Within derived from a Pourbaix diagram (r2SCAN+U, with tabulated energies of ions and oxides), MnNbO4 in I4_1md, No. 109 is found to have a largest driving force per Mn atom to decompose in water at pH 0 from 1.23 to 1.8 V of 1.53 eV.